How well do first-principles methods describe BaSbO3 (Fm-3m)?

Direct gap. Calculations give 2.09 eV with r2SCAN+rVV10, 2.77 eV with r2SCANh, 3.01 eV with G0W0@r2SCAN, 2.70 eV with hybrid DFT (HSE06) and 2.11 eV with DFT (r2SCAN). Experiment gives 2.54 eV (smallest direct gap, breathing-distorted cubic perovskite, powder, 300 K, diffuse reflectance spectroscopy).

Highest zone-center phonon (calculated without LO-TO splitting). Calculations give 611 cm⁻¹ with DFT (r2SCAN). Measurements give 672 cm⁻¹ (breathing-distorted cubic perovskite, powder, Raman scattering).